Calculated properties

V2TaGe2 (P4/mbm), -1% uniaxial strain along [100] by PBEsol → average volume per atom 15 Å³/atom
stannite ZnCu2GeSe4 (I-42m) by SOGGA → average volume per atom 21 Å³/atom [experimental value: volume 21.73 Å³/atom (diffraction)]
Al2MgSe4 (Ima2), C2 order by PET-OMat-S (machine-learned potential) → average volume per atom 26 Å³/atom
Au5Sc3 (P4/mmm) by r2SCAN → average volume per atom 19 Å³/atom
Pb7Se3Te4 (R-3m), +1.6% uniaxial strain along [0001] by r2SCAN → average volume per atom 33 Å³/atom
CoSb2-type IrN2, -0.75% biaxial strain in the (100) plane by PBEsol → average volume per atom 9 Å³/atom
Hf2Fe2Ir2TlGa (P-4m2) by PBEsol → average volume per atom 15 Å³/atom
NiSrF4 (Cmcm) by r2SCAN → average volume per atom 14 Å³/atom
ZnPt5Si (P4/mmm) by PBEsol → average volume per atom 15 Å³/atom
CoCuYP2 (I-4m2) by PET-OMat-S (machine-learned potential) → average volume per atom 14 Å³/atom
ordered Sn0.5Ge0.5Pb5 (P3m1) by r2SCAN → average volume per atom 40 Å³/atom
Sn2BiScSe5 (Cmc21) by PET-OMAD-S (machine-learned potential) → average volume per atom 27 Å³/atom
W2Hf2C3 (C2/m) by PBEsol → average volume per atom 12 Å³/atom
SnInNi2 (Ama2), at 4 GPa by PBEsol → average volume per atom 15 Å³/atom
Rh4Co (I4/m) by HSE06 → average volume per atom 13 Å³/atom
ordered Ga0.4Sc0.6N (I4/mmm) by SevenNet-0 (machine-learned potential) → average volume per atom 11 Å³/atom
Co2NiSi2 (Pmma) by vdW-DF3-opt1 → average volume per atom 11 Å³/atom
WO3 (P-421m), -0.8% uniaxial strain along [001] by HSE06 → average volume per atom 14 Å³/atom [experimental value: unstrained WO3 (P21/c): volume 13.22 Å³/atom (diffraction)]
Sn2IrLi (Cmcm) by PBEsol → average volume per atom 20 Å³/atom
ZnScInO4 (R3m), -1% biaxial strain in the (0001) plane by r2SCAN → average volume per atom 13 Å³/atom
SnHfMoS6 (P3m1) by rVV10 → average volume per atom 22 Å³/atom
Ni7Fe2Mn5 (P4/mmm), +2.4% biaxial strain in the (001) plane by r2SCAN → average volume per atom 13 Å³/atom
MoPd8 (I4/mmm), -1.5% biaxial strain in the (001) plane by PBEsol → average volume per atom 14 Å³/atom
Ti3S4SeTe (P3m1) by r²SCAN+D3(BJ) → average volume per atom 21 Å³/atom
FeRu2LaO6 (R3), +1.2% biaxial strain in the (0001) plane by PBEsol (remark: doubtful) → average volume per atom 11 Å³/atom
CoMoGe (P63/mmc), at 6 GPa by PET-OMat-S (machine-learned potential) → average volume per atom 13 Å³/atom
ZrCuF6 (P-31c) by SevenNet-l3i5 (machine-learned potential) → average volume per atom 14 Å³/atom
Ti2HfS6 (C2/m) by r2SCAN → average volume per atom 21 Å³/atom
Al2SSe2 (I41md), at 4 GPa by MACE-MPA-0+D3(BJ) (machine-learned potential) → average volume per atom 23 Å³/atom
Sn4AlMg3 (Pmmm) by PBEsol → average volume per atom 23 Å³/atom
Bi4SSeTe4 (R3m), -2% uniaxial strain along [11-20] by r²SCAN+rVV10 → average volume per atom 32 Å³/atom
PtHf3S2Se6 (P2/m) by HSE06+D3 → average volume per atom 24 Å³/atom